CaInVF6 (space group P312, No. 149) / DFT (PBEsol) / bulk modulus K 32 GPa
GaAl2BAs4 (space group P3m1, No. 156) / r2SCAN meta-GGA / theoretical direct band gap 0.344 eV
Zr7Cr (space group Cmmm, No. 65), using the Ta7Cr cell parameters / PBEsol+DMFT / theoretical E_gap 0.00 eV
Hf5S3Se5Te2 (space group P3m1, No. 156), ε_biax = +1.5% in the (0001) plane / r2SCAN+D3(BJ) / volume 26.0 Å³/atom
Sr2RuInO6 (space group Fm-3m), on the lattice of Sr2RuAlO6 / HSE12s / theoretical E_gap 2.85 eV
alpha-PbO2 (space group Pbcn), -1% uniaxial strain along [100] / PET-OMAD-S+D3(BJ) (machine-learned potential) / volume 13.5 Å³/atom; vs experiment: unstrained PbO2 (Pbcn): volume = 13.49 Å³/atom (diffraction)
elpasolite K2LiAlF6 / HSE06 hybrid DFT / theoretical E_gap 10.27 eV
NiRe2O8 (space group P-3m1, No. 164), +3% (0001) biaxial strain, out-of-plane dimension fixed / DFT (PBEsol) / highest spin magnetic moment among all atomic sites 1.636 μB
pyrite-type SiO2 (space group Pa-3, No. 205) / HSE06 hybrid DFT / volume 7.2 Å³/atom; vs experiment: SiO2 (P3121): volume = 12.58 Å³/atom (diffraction)
OsInOCl4 (space group C2/m, No. 12) / DFT-LDA / DOS within ~0.2 eV of EF 0.306 states/eV per atom
AuCuGa2Te4 (space group I-42m, No. 121) / PET-OMAD-S+D3(BJ) (machine-learned potential) / volume 27.3 Å³/atom
Mg8In (space group I4/mmm, No. 139) / LAK (remark: doubtful: it includes the strain energy of another functional's geometry) / formation enthalpy -0.02 eV per atom